formula; symmetry; case; theory; remark; result; measured
cubic LiRhPtBi; F-43m, #216; -; GGA-PBEsol; -; "lattice constant a 6.391 Å; density ρ 13.08 g/cm³; average nearest-neighbor distance 2.767 Å"; -
C15 ScCo2; -; -; GGA-PBE; -; net spin moment 0.6 Bohr magnetons per atom; -
trigonal tellurium; P3121, #152; (0001)-plane biaxial strain: +2%, cell clamped out of plane; r²SCAN; -; "strain-induced change in total energy 1.734 meV atom⁻¹; mean in-plane stress σ∥ (positive = tensile) 0.458 GPa"; -
germanium(II) telluride; -; two-dimensional structure, biaxially strained in plane by +2%; r²SCAN; without LO-TO splitting; highest Γ-point phonon frequency 199 1/cm; -
tetragonal Ba2TaRuO6; P4/mmm, #123; -; GGA-PBEsol; -; "DOS near EF (about ±0.2 eV) 0.335 states/eV per atom; spin polarization around the Fermi energy -19.26 %; highest spin moment of any atom 0.481 μB"; -
SrMgF4; R-3m; -; GLLB-SC; -; calculated Eg (direct) 11.81 eV; -
rhombohedral In2PSb; R3m, #160; -; GGA-PBE; -; V/N 31 Å^3/atom; -
monoclinic lithium metaniobate; C2/m, #12; -; WC; -; V/N 12 Å^3/atom; LiNbO3 (R3c): volume = 10.61 Å³/atom (293 K, diffraction)
hexagonal Hf3C2; P63/mmc, #194; 1.5 GPa; r²SCAN; -; ΔV/V0 -0.985 %; -
monoclinic RuRhAl2; P2/m, #10; atomic ordering with P4/mmm symmetry; r²SCAN; -; V/N 13 Å^3/atom; -
monoclinic W2MoSi6; C2/m, #12; -; MACE-MPA-0 (machine-learned potential); -; V/N 14 Å^3/atom; -
hexagonal Cd3Se2Te; P63mc, #186; -; PET-OMat-S (machine-learned potential); -; energy difference ΔE with respect to the P3m1 arrangement having 33% dissimilar-atom pairs 0.039 meV atom⁻¹; -
rhombohedral Sc3AlN4; R-3m, #166; -; r²SCAN; -; "elastic modulus C13 93.12 GPa; elastic modulus C33 491.8 GPa; elastic modulus C44 150.3 GPa; VRH Poisson's ratio 0.213; longitudinal acoustic velocity (polycrystalline average) 10.10 km s⁻¹; polycrystalline transverse sound velocity 6.098 km s⁻¹"; -
hexagonal Ti3Co3SiGe2; P-62c, #190; -; r²SCAN+rVV10; -; calculated electronic band gap 0.0 eV; -
tetragonal SmPd2Ga2; I4/mmm, #139; (110)-plane biaxial strain: +1%; SevenNet-l3i5 (machine-learned potential); doubtful: it relaxed to a cell whose proportions differ from the given one's by over 8%; V/N 19 Å^3/atom; unstrained SmPd2Ga2 (I4/mmm): volume = 18.52 Å³/atom (298 K, diffraction)
TiTaAl6; Cmmm; -3% biaxial strain in the (001) plane; LDA; -; "lattice constant a 5.194 Å; b 8.233 Å; c 5.402 Å; density ρ 5.617 g/cm³; average nearest-neighbor distance 2.597 Å; smallest first-neighbour distance of tantalum 2.597 Å"; -